Calculated properties

CsCl-type TlBr in Pm-3m
functional: HSEsol
unit-cell edge length a: 3.932 Å
lab value: a = 3.98 Å (CsCl type)

Ag7PbP3S12 in P21/c, monoclinic
functional: HSE06, corrected for spin-orbit coupling
remark: it relaxed far from the starting structure
computed band gap: 2.56 eV
lab value: Ag7PbP3S12 (monoclinic): band gap 2.09 eV

CsSnI3 (caesium tin iodide) in Pnma, orthorhombic
functional: r²SCAN+D3
remark: it relaxed far from the starting structure
volume: 46.1 Å³/atom
lab value: volume 43.59 Å³/atom (300 K, diffraction)

rock-salt rubidium chloride in Fm-3m, cubic
functional: DFT-r2SCAN
cohesion energy: 3.23 eV atom⁻¹
lab value: cohesive energy 3.3 eV per atom

LuNiC2 in Amm2
functional: PBE0
volume: 11.5 Å³/atom

rhombohedral dibismuth triselenide in R-3m, rhombohedral
functional: optB88-vdW
formation enthalpy: -0.39 eV atom⁻¹
lab value: formation enthalpy -139.95 kJ/mol

AsI3 (arsenous iodide) in R-3, rhombohedral
functional: DFT-HSE06
computed band gap: 3.13 eV
lab value: band gap 2.08 eV (293 K, indirect, optical absorption)

Ni2MnGa in Fm-3m
functional: vdW-DF-cx
net magnetization: 1.01 μB per atom
lab value: saturation moment per atom 1.05 μB

hexagonal erbium disilicide
functional: SCAN
formation enthalpy: -0.46 eV atom⁻¹

AlBr3 in P21/c
functional: HSE06+D3
volume: 31.6 Å³/atom
lab value: volume 33.86 Å³/atom (diffraction)

CsMnBr3 in P63/mmc
functional: PBE+U
formation enthalpy: -1.46 eV atom⁻¹

La10OSe14 in I41/acd
functional: DFT-PBEsol
unit-cell edge length a: 15.761 Å
lattice constant c: 20.820 Å
lab value: a = 15.92, c = 21.065 Å (293 K, diffraction)

NdVO4 in I41/amd
functional: DFT-PBE
remark: the highest of several in any direction
ω_LO(Γ): 915 cm^-1

Fe2B2O5 (iron(II) pyroborate) in P-1, triclinic
functional: r²SCAN+U
formation enthalpy: -2.16 eV atom⁻¹

alpha-elemental gadolinium
functional: HSEsol
spin moment per Gd atom: 7.54 μ_B
lab value: ordered moment 6.44 μB (single crystal, for Gd, local 4f moment by spin density integration, below saturation at unstated measurement temperature, excludes conduction electron polarization, polarized neutron diffraction)

CdI2-type germanium(II) iodide
functional: BLYP
remark: it relaxed far from the starting structure
unit-cell edge length a: 4.455 Å
lattice constant c: 12.757 Å
lab value: a = 4.249, c = 6.833 Å (hexagonal, single crystal)